DFT results

formula & space group & case & method & result & observed \\
\hline
HfSi$_{4}$TaTi$_{2}$ & Pmmm & - & PET-OMAD-S (machine-learned potential) & lowest ω$_{opt}$(Γ) (< 0 if imaginary) -48.20 cm-1 & - \\
L10 FeNi & P4/mmm & +2% biaxial strain in the (001) plane & PET-OMat-S (machine-learned potential) & lowest ω$_{opt}$(Γ) (< 0 if imaginary) 206.3 cm-1 & - \\
trimagnesium diarsenide (Mg$_{3}$As$_{2}$) & P$\bar{3}$m1 & on the lattice of Mg3Sb2 & r²SCAN & lowest ω$_{opt}$(Γ) (< 0 if imaginary) -80.12 cm-1 & - \\
BiGaO$_{2}$Te & I4mm & - & MACE-MPA-0 (machine-learned potential) & lowest ω$_{opt}$(Γ) (< 0 if imaginary) 55.76 cm-1 & - \\
4H-zinc(II) sulfide & - & +0.8% biaxial strain in the (0001) plane & GGA-PBEsol & lowest ω$_{opt}$(Γ) (< 0 if imaginary) 55.11 cm-1; mean clamped-ion dielectric constant 6.033; zero-frequency electronic refractive index (directional average) 2.456; linear birefringence (e-ray index minus o-ray index) -0.001 & unstrained ZnS (F-43m): electronic permittivity = 5.13; unstrained ZnS (cubic, F-43m): refractive index = 2.35 (at 633 nm, bulk, mean index); unstrained ZnS (wurtzite, P63mc): size of the birefringence = 0.02 \\
Ga$_{2}$NP & P$\bar{4}$m2 & at 4 GPa & GGA-PBEsol & lowest ω$_{opt}$(Γ) (< 0 if imaginary) 126.2 cm-1 & - \\
GaInO$_{3}$ & R$\bar{3}$ & -2% biaxial strain in the (0001) plane & GGA-PBE & lowest ω$_{opt}$(Γ) (< 0 if imaginary) 126.5 cm-1 & - \\
gamma-titanium monohydride & P4$_{2}$/mmc & +3% biaxial strain in the (001) plane, other dimensions held & PET-OMAD-S (machine-learned potential) & lowest ω$_{opt}$(Γ) (< 0 if imaginary) 182.7 cm-1 & - \\
Al$_{2}$GaP$_{3}$ & P3m1 & - & GGA-PBEsol & lowest ω$_{opt}$(Γ) (< 0 if imaginary) 80.12 cm-1; mean clamped-ion dielectric constant 9.047 & - \\
4H-gold & - & - & LDA & lowest ω$_{opt}$(Γ) (< 0 if imaginary) 29.28 cm-1 & - \\
Co$_{2}$NiRuSi$_{8}$ & Pmmm & - & PET-OMat-S (machine-learned potential) & lowest ω$_{opt}$(Γ) (< 0 if imaginary) 106.0 cm-1 & - \\
MgSiN2 & R3m & +3% biaxial strain in the (0001) plane & LDA & lowest ω$_{opt}$(Γ) (< 0 if imaginary) 205.8 cm-1 & - \\